Crystal; Space group; Case; experiment; Theory; Remark; Result
Fe3CoNi8; Pmmm; -0.75% biaxial strain in the (100) plane; -; DFT-PBEsol; -; V/N 10.5 Å³ per atom
AlMo2Ti; Fm-3m, cubic; in the unit cell of TiRu2Al; -; DFT-PBEsol; -; "density of states N(E) averaged over approximately EF ± 0.2 eV 1.256 states/eV per atom; average Fermi velocity 3.493 10⁵ m/s"
Cr4MgNiO8; F-43m, cubic; under biaxial strain of +3.6% in the (111) plane; -; rSCAN; -; magnetic moment per atom 0.99 μB/atom
AsIn3Sb2; Imm2, orthorhombic; -; -; DFT-PBE; -; V/N 34.5 Å³ per atom
Bi4CaRe2Sr; P4mm, tetragonal; -; -; DFT-PBE; -; V/N 27.2 Å³ per atom
GeIn2O7Si; Cm, monoclinic; -; -; MACE-MPA-0 (machine-learned potential); without LO-TO splitting; highest optical phonon frequency at Γ 1008 1/cm
AlW3; Fm-3m, cubic; -; -; DFT (LDA); -; "density of states N(E) averaged over approximately EF ± 0.2 eV 0.803 states/eV per atom; average Fermi velocity 4.939 10⁵ m/s"
rutile manganese dioxide; -; under biaxial strain of -1% in the (001) plane; unstrained MnO2 (rutile, P42/mnm): ordered moment 2.34 μB (for Mn, neutron scattering); DFT-HSE06; -; highest spin magnetic moment among all atomic sites 2.511 μ_B
NbTi3C2Si2; Pmm2; -; -; PET-OMAD-S (machine-learned potential); -; lowest ω_opt(Γ) (< 0 if imaginary) 100.8 1/cm
Sc2GaAlO6; R3; -3% biaxial strain in the (0001) plane; -; DFT (LDA); -; theoretical bandgap 4.33 eV
CdS5Zn4; I-4m2, tetragonal; under biaxial strain of +3% in the (110) plane; -; DFT-PBE; -; V/N 21.7 Å³ per atom
silver tantalate (AgTaO3); R-3c, rhombohedral; uniaxial ε_[1-100] = +4.5%, ε⊥ = 0; -; DFT-PBEsol; doubtful; electron effective mass 0.45 m_0
lithium metathioborate (LiBS2); P3m1, trigonal; uniaxial ε_[0001] = +2%, ε⊥ = 0; -; DFT (LDA); -; electron effective mass 0.39 m_0
bismuth monoselenide (BiSe); P2_1/c, monoclinic; -; -; PET-OMAD-S (machine-learned potential); doubtful: it includes the strain energy of another functional's geometry; structural energy difference relative to the P-3m1 form 132.9 meV per atom
Mg3O4Zn; R-3m, rhombohedral; -; -; rigid-ion Morse (force field); -; structural energy difference relative to the P3m1 form -128.7 meV per atom
CdZnSSe; P3m1; -; -; DFT-PBE; -; electron effective mass 0.11 m_0